First-principles data

- In2Ga2Se3Te in Cm, #8, biaxial ε∥ = +1%, (100) plane: HSE06+D3(BJ) calculated band gap 0.96 eV
- Cs6OTeS in P3m1, #156: r²SCAN+D4 calculated band gap 2.30 eV
- tantalum tungsten niobium carbide Ta2WNb2C5 in P3m1, #156: PET-OMat-S (machine-learned potential) (remark: without LO-TO splitting) highest zone-center phonon frequency 690 cm⁻¹
- FeCo2Ga in Fm-3m, +1.5% uniaxial strain along [111], other dimensions held: rSCAN calculated band gap 0.00 eV [expt.: unstrained FeCo2Ga (Fm-3m): band gap = 0 eV (metallic, no gap)]